{"formula": "Sc₃Zn₂Cd", "sg": "No. 123", "xc": "DFT (PBEsol)", "resistivity at 300 K [μΩ cm]": 32.4}
{"formula": "Y₃Zn₂Si", "sg": "No. 123", "xc": "HSE06 hybrid DFT", "lowest optical phonon at the zone centre (negative if imaginary) [cm⁻¹]": 67.23}
{"formula": "L-Mg₂NF", "experimental value": "volume 11.00 Å³/atom (diffraction)", "xc": "DFT-LDA", "volume [Å³/atom]": 10.8}
{"formula": "Ge₄SSe₂Te", "sg": "No. 99", "xc": "r2SCAN meta-GGA", "hole mass (harmonic mean over directions) [m_e]": 0.102}